Simulation summary

Within MN15, BaNa2P2 [I4/mmm, No. 139] is found to have a calculated Eg^dir of 2.184 eV. Ge5Si2C [P3m1] (-0.75% uniaxial strain along [11-20]) was studied in r2SCAN, where its atomic volume equals 19.2 Å3/atom. Within PBEsol, TaTi2W3 [Amm2, No. 38] is found to have an atomic volume of 16.0 Å3/atom. Within vdW-DF-cx, BiCl6Cu2K [R-3, No. 148] is found to have an atomic volume of 29.1 Å3/atom. Si2TaTi [Immm, No. 71] was studied in HSE06, where its near-Fermi-level density of states (DOS, window half-width ≈ 0.2 eV) equals 0.329 states/eV per atom and its mean carrier speed at the Fermi energy equals 7.163 10⁵ m/s. Within HISS, Hg8SeTe7 [P-42m, No. 111] is found to have a calculated band gap Eg of 0.23 eV. Within BLYP, α-diplatinum silicide (-2.4% biaxial strain in the (100) plane) (remark: without LO-TO splitting) is found to have a maximum zone-center phonon frequency (no LO-TO splitting) of 304 1/cm. Within PBEsol, C3Si2Sn3 [P3m1, No. 156] (remark: without LO-TO splitting) is found to have a maximum zone-center phonon frequency (no LO-TO splitting) of 626 1/cm. AlCu [Pm-3m, No. 221] (+0.8% biaxial strain in the (001) plane) was studied in PBEsol, where its near-Fermi-level density of states (DOS, window half-width ≈ 0.2 eV) equals 0.310 states/eV per atom and its mean carrier speed at the Fermi energy equals 8.833 10⁵ m/s. MgTiCuZn [F-43m] was studied in r2SCAN, where its heat of formation equals -0.12 eV/atom. Within HSE06, MgBeSe2 [I-42d] is found to have a calculated Eg^dir of 3.683 eV. Within DD-PBE0, LaInO3 (lanthanum indate) [P63/mmc, No. 194] is found to have a calculated band gap Eg of 4.26 eV. AgAu2CaZn2 [P-3m1, No. 164] (-1% biaxial strain in the (0001) plane) was studied in PBEsol, where its near-Fermi-level density of states (DOS, window half-width ≈ 0.2 eV) equals 0.347 states/eV per atom and its ⟨σ∥⟩ (tension positive) equals -1.527 GPa. PdPtTi6 [Pm-3, No. 200] was studied in r2SCAN (remark: without LO-TO splitting), where its maximum zone-center phonon frequency (no LO-TO splitting) equals 299 1/cm. Within PBEsol, CsH3Si [P21/m, No. 11] is found to have a static relative permittivity of 6.9. Cu2LaZn2 [I4/mmm, No. 139] (+2% biaxial strain in the (110) plane) was studied in r2SCAN, where its unit-cell edge length a equals 4.090 Å, its c-axis length equals 10.89 Å, its mass per unit volume equals 7.247 g/cm^3, its average nearest-neighbor distance equals 2.626 Å, its shortest Zn–X distance (X in the first shell) equals 2.517 Å and its distance from zinc to the furthest atom in its first coordination sphere equals 2.517 Å. CoPdAg2In [P3m1] (+2.4% biaxial strain in the (0001) plane) was studied in PBEsol, where its near-Fermi-level density of states (DOS, window half-width ≈ 0.2 eV) equals 1.082 states/eV per atom, its spin polarization P close to the Fermi level equals -65.97 %, its largest local magnetic moment (spin contribution) equals 1.880 μB, its energy relative to the unstrained structure equals 11.63 meV atom⁻¹ and its ⟨σ∥⟩ (tension positive) equals 4.402 GPa. Within PBEsol, AlPt2SiSr [I-4m2, No. 119] (on the lattice of SrPt2GaAl) is found to have a phonon-limited in-plane resistivity ρab at room temperature of 14.25 μΩ·cm, a phonon contribution to the c-axis resistivity at room temperature of 54.92 μΩ·cm, an electron-phonon coupling strength λ of 0.517 and an average distance an electron travels between collisions at room temperature of 6.447 nm. AlEr2Ni2 [Immm, No. 71] was studied in SevenNet-l3i5 (machine-learned potential), where its minimum optical phonon frequency ω_min at the Γ point (imaginary modes negative) equals 89.27 1/cm. AgHfPtZn [I-4m2, No. 119] was studied in PBEsol, where its bulk modulus B equals 164 GPa. MgLaScIn [F-43m] was studied in r²SCAN+rVV10, where its atomic volume equals 26.3 Å3/atom. Within r²SCAN+SOC, Au2Cu4Pt [I4/mmm, No. 139] is found to have a near-Fermi-level density of states (DOS, window half-width ≈ 0.2 eV) of 0.315 states/eV per atom. Within r²SCAN+D3(BJ)-ATM, BeS3Zn2 [Imm2, No. 44] (at 3 GPa) is found to have a calculated Eg^dir of 3.646 eV. AsNO [Cc, No. 9] (on the lattice of PNO) was studied in B1WC, where its calculated band gap Eg equals 4.00 eV. ZnTe (zinc telluride) [P-3m1, No. 164] was studied in LDA, where its atomic volume equals 26.5 Å3/atom. Experimentally, ZnTe (F-43m) has a volume of 28.22 Å³/atom (diffraction). Within r2SCAN, CNi3Ta8 [P422, No. 89] is found to have a minimum optical phonon frequency ω_min at the Γ point (imaginary modes negative) of -208.0 1/cm. Within HSE06+D3, CSe2 [Pa-3] is found to have a calculated Eg^dir of 3.617 eV. Within PBEsol, BSi2Zr6 [P-62m, No. 189] is found to have a near-Fermi-level density of states (DOS, window half-width ≈ 0.2 eV) of 0.848 states/eV per atom, an isotropic shear modulus μ (Hill approximation) of 73.00 GPa, a polycrystalline Young's modulus (Hill) of 185.7 GPa, an elastic modulus C11 of 229.3 GPa, an elastic modulus C12 of 92.57 GPa and an elastic modulus C13 of 89.65 GPa. Within AM05, Ba3V2O8 [R-3m] (at 4 GPa) is found to have a calculated Eg^dir of 3.952 eV. Experiment gives Ba3V2O8 (R-3m) at ambient pressure an optical gap of 3.57 eV (powder, diffuse reflectance edge). Within vdW-DF-cx, Al3AsGaN2P [Cm, No. 8] is found to have a near-Fermi-level density of states (DOS, window half-width ≈ 0.4 eV) of 0.155 states/eV per atom. ZrHf2C2 [Immm] was studied in r²SCAN+D3(BJ), where its atomic volume equals 15.1 Å3/atom. Within PBEsol, Ag4STe3Ti [Cm, No. 8] (remark: doubtful) is found to have an average electronic part of the relative permittivity of 10.49 and a zero-frequency electronic refractive index (directional average) of 3.238.